First-principles data

* C3 Nb2 Ti2 (R-3m): OFR2 V/N 11.8 Å³/atom
* Mg1 Ni2 (Pnma): DFT-PBEsol (remark: without LO-TO splitting) top zone-centre optical mode 365 cm-1
* Au1 Ga1 Hf1 (P-62m): AM05 density of states within about 0.2 eV of the Fermi energy 0.579 states/eV per atom
* Na2 O4 Sc1 Ti1 (P2/m), +1.6% (001) biaxial strain: DFT-HSE06 largest local magnetic moment (spin contribution) 0.868 μB
* Gd1 Ni1 Si1 (I4$_{1}$md): SevenNet-0 (machine-learned potential) heat of formation -0.82 eV per atom
* CuPtPd4Au2 (I4/mmm): PET-OMat-S (machine-learned potential) V/N 15.6 Å³/atom
* As2 Au1 K5 (R-3m): DFT-r2SCAN V/N 31.9 Å³/atom [observed: As2 Au1 K5 (P63/mmc): volume 34.15 Å³/atom (diffraction)]
* Co2Ni7 (P-31m): LDA (VWN) density of states within about 0.2 eV of the Fermi energy 1.274 states/eV per atom, spin polarization ratio near the Fermi energy -74.29 %, largest local magnetic moment (spin contribution) 1.659 μB
* Fe6 Mn1 (C2/m), ε = +3% along [010], all other strain components zero: DFT-r2SCAN (remark: not the ground state; doubtful: it relaxed to a cell whose proportions differ from the given one's by over 8%) density of states within about 0.2 eV of the Fermi energy 0.804 states/eV per atom, spin polarization ratio near the Fermi energy -64.75 %, largest local magnetic moment (spin contribution) 3.563 μB, ΔE vs. the undeformed cell 8.545 meV per atom, axial stress under uniaxial loading (tensile positive) 7.126 GPa
* Cd2SSe (I41/amd): DFT-HSE06 calculated smallest valence-to-conduction band gap at the same k-point 1.494 eV
* Hf1 S6 Sn1 Zr1 (P3m1), at the lattice parameters of ZrHfSnSe$_{6}$: r2SCAN+rVV10 K$_{0}$ 16 GPa
* Ni7 V1 (P-6m2): DFT (LDA) calculated energy gap 0.00 eV
* TiPt (R-3m): r2SCAN-L density of states within about 0.2 eV of the Fermi energy 1.347 states/eV per atom, avg. Fermi velocity v$_{F}$ 3.184 10⁵ m/s, total energy with respect to the Pmma structure 343.6 meV per atom
* Mo2STe3 (P3m1), +2% biaxial strain in the (0001) plane: PBEsol+DMFT calculated energy gap 0.00 eV
* calcium fluoride (CaF$_{2}$) (P4$_{2}$/mnm): PBEsol+U calculated energy gap 6.83 eV [observed: CaF2 (Fm-3m): band gap 12.2 eV]
* Hf1 Hg1 Zr4 (P4/mmm): DFT-HSE06 (remark: doubtful: it includes the strain energy of another functional's geometry) heat of formation -0.04 eV per atom